Calculated properties

crystal, space group, case, lab value, method, remark, result
In2Ga3P5, I-4m2, "(100) surface, 5.9 Å film", -, optB88-vdW, -, VBM depth below vacuum 5.4 eV
CsNa₂Li₃Bi₂, "P3m1, No. 156", -, -, DFT (r2SCAN), -, E_form -0.5 eV atom⁻¹
HfZr₂Fe₉, "R-3m, No. 166", -, -, PET-OMat-S (machine-learned potential), -, E_form -0.2 eV atom⁻¹
CsVMo₂O₈, "P-3m1, No. 164", "(10-10) facet, film 14.7 angstroms in thickness", -, hybrid DFT (HSE06), -, calculated E_g 1.9 eV
La₂Pd₃InSn₄, "P-4m2, No. 115", "Inᵢ× defect, supercell of 30 atoms", -, HISS, -, average DOS within approximately ±0.4 eV of the Fermi level 0.321 states/eV per atom
Pb₄Sn₂S₂Te₃Se, "Cm, No. 8", -, -, hybrid DFT (HSE06), -, average volume per atom 31 Å³/atom
HgAl₂Se₂Te₂, "C2, No. 5", -, -, PET-OMAD-S (machine-learned potential), -, average volume per atom 29 Å³/atom
Mg₅Zn, "R32, No. 155", "(10-10) facet, film 9.2 angstroms in thickness", -, HISS, -, average DOS within approximately ±0.2 eV of the Fermi level 0.370 states/eV per atom
Cd₂HgTe₃, "Cm, No. 8", "V_{Cd}× defect (site 2 of 4), 36-atom supercell, elemental reference states", -, r2SCAN+SOC, doubtful: it includes the strain energy of another functional's geometry, energy of formation 2.4 eV
L10 CoPt, P4/mmm, -, "ordered moment 1.7 μB (for Co, on a powder)", DFT (PBEsol), -, average DOS within approximately ±0.4 eV of the Fermi level 1.168 states/eV per atom; spin polarization P close to the Fermi level -54.14 %; maximum local spin moment 1.883 μB
Ca₂Sc₃InO₈, "Cm, No. 8", -, -, DFT (r2SCAN), -, mixing energy relative to CaSc₂O₄ and CaIn₂O₄ in the Cmcm structure 8.545 meV/atom
YCu2Sb2S2O4, I4/mmm, "neutral Sb vacancy, 44-atom cell", -, rVV10, -, average DOS within approximately ±0.4 eV of the Fermi level 0.419 states/eV per atom
SrAg4In8, C2/m, "neutral In vacancy (14-fold site), 26-atom cell, from the pure elements", -, DFT (PBEsol), -, energy of formation 0.6 eV
CaCoNi₂Ga₄, "R-3m, No. 166", "(11-20) facet, film 6.0 angstroms in thickness", -, HSE12s, -, calculated E_g 0.0 eV
GdFe2B2, I4/mmm, "(101) surface, 13.4 Å film", -, DFT (PBEsol), -, γ_surf 2.6 J/m²
Mg4Zn3O7, R3m, "Ag substituting for Mg (site 3 of 4), 25% Ag", -, DFT (r2SCAN), -, lattice parameter a 3.017 Å; c 53.07 Å; average bond length at the dopant site (6 nearest neighbors) 2.442 Å; per-atom volume change ΔV/V_0 5.240 %